Formula & Space group & System & Theory & Remark & Result & experiment \\
\hline
MgTiN2(11-20) & R-3m, #166 & 4.5 Å film & HISS & - & theoretical smallest direct gap 1.629 eV & - \\
ZnAlPS & R3m & (11-20) surface, 9.6 Å film & r²SCAN+D3(BJ)-ATM & - & theoretical smallest direct gap 2.340 eV & - \\
lanthanum vanadate & I41/a, #88 & - & DFT (PBEsol) & - & theoretical smallest direct gap 3.192 eV & - \\
gold(I) iodide & C2/m, #12 & nanosheet, 2 layers & DFT-LDA & - & theoretical smallest direct gap 1.549 eV & - \\
Ge3As2P & C2/m, #12 & nanosheet, 2 layers & vdW-DF2 & - & theoretical smallest direct gap 1.113 eV & - \\
ordered K1.5Na1.5Bi(11-20) & P3m1, #156 & 14.1 Å film & HSEsol & - & theoretical smallest direct gap 0.367 eV & - \\
Ag2CdP2S6 & C2/c, #15 & nanosheet, 1 layer & HSE06+D3 & - & theoretical smallest direct gap 3.204 eV & bulk Ag2CdP2S6 (C2/c): band gap = 2.49 eV (298 K, diffuse reflectance) \\
Li2TiN2 & P-3m1 & (11-20) surface, 7.6 Å film & rev-vdW-DF2 & - & theoretical smallest direct gap 0.976 eV & - \\
Li2TeI6 & R-3, #148 & nanosheet, 2 layers & DFT-LDA & - & theoretical smallest direct gap 2.057 eV & - \\
Mg3SSe2 & Immm, #71 & - & BEEF-vdW & - & theoretical smallest direct gap 2.153 eV & - \\
Pb3Sn2SSe4(100) & I4/mmm, #139 & 4.2 Å film & r2SCAN meta-GGA & - & theoretical smallest direct gap 1.724 eV & - \\
MgSnN2 & Pna21 & - & HISS & - & theoretical smallest direct gap 3.073 eV & MgSnN2 (alloy, Fm-3m): band gap = 2.3 eV \\
NaLuO2 & R-3m, #166 & - & HSE12 & - & theoretical smallest direct gap 6.018 eV & - \\
Te2Se & R3m, #160 & - & HSE06+D3(BJ) & - & theoretical smallest direct gap 0.968 eV; hole mass (harmonic mean over directions) 0.324 m_e & - \\
AgZnAsO4 & I-4 & (100) surface, 12.4 Å film & TASK & - & theoretical smallest direct gap 2.442 eV & - \\
Al5As2Sb3 & Cm & - & HSE06 hybrid DFT & - & theoretical smallest direct gap 2.017 eV & - \\
ordered Ga0.5Al0.5N(010) & Pna21, #33 & 15.7 Å film & DFT (PBEsol) & - & theoretical smallest direct gap 2.591 eV & - \\
BaTiS4 & C2/c, #15 & - & HISS & - & theoretical smallest direct gap 2.845 eV & - \\
MgCu2SiSe3Te(010) & Cm, #8 & 8.2 Å film & PBEsol+U & - & theoretical smallest direct gap 1.745 eV & - \\
NaLiZnSe2(110) & C2/m, #12 & 15.2 Å film & HISS & - & theoretical smallest direct gap 3.166 eV & - \\
K2NaNbO4(100) & I-4, #82 & 5.7 Å film & BEEF-vdW & - & theoretical smallest direct gap 3.352 eV & - \\
InHBr(001) & C2/m, #12 & 13.4 Å film & HSE06 hybrid DFT & - & theoretical smallest direct gap 3.051 eV & - \\
MgAu2F8 & C2/m, #12 & nanosheet, 2 layers & DFT-LDA & - & theoretical smallest direct gap 1.716 eV & - \\
Ag2Al2SSe3 & C2 & (100) surface, 5.4 Å film & rVV10 & doubtful: the result may owe much to the strain of another method's geometry & theoretical smallest direct gap 1.680 eV & - \\
scheelite-type CaMoO4 & I41/a & - & HISS & - & theoretical smallest direct gap 5.795 eV & band gap = 4.76 eV (single crystal, optical absorption edge) \\
ScPb2BiO6 & P21/c & (010) surface, 5.8 Å film & HSE06 hybrid DFT & - & theoretical smallest direct gap 2.968 eV & - \\
BaCdBiF & P4/nmm & - & HISS+SOC & - & theoretical smallest direct gap 0.334 eV; hole mass (harmonic mean over directions) 0.177 m_e & - \\
PbSnSe2 & R-3m & (11-20) surface, 8.5 Å film & DFT (PBEsol) & - & theoretical smallest direct gap 0.750 eV & - \\
LiCNS(010) & Pnma, #62 & 3.6 Å film & N12-SX & - & theoretical smallest direct gap 5.853 eV & - \\
In2PbF4 & I4/mmm, #139 & nanosheet, 3 layers & HSE06 hybrid DFT & - & theoretical smallest direct gap 2.348 eV & - \\
MgCu2Se2(11-20) & R-3m, #166 & 15.7 Å film & HSE06 hybrid DFT & - & theoretical smallest direct gap 1.491 eV & - \\
RbVCl6(010) & C2/m, #12 & 17.2 Å film & HSE06 hybrid DFT & - & theoretical smallest direct gap 1.969 eV & - \\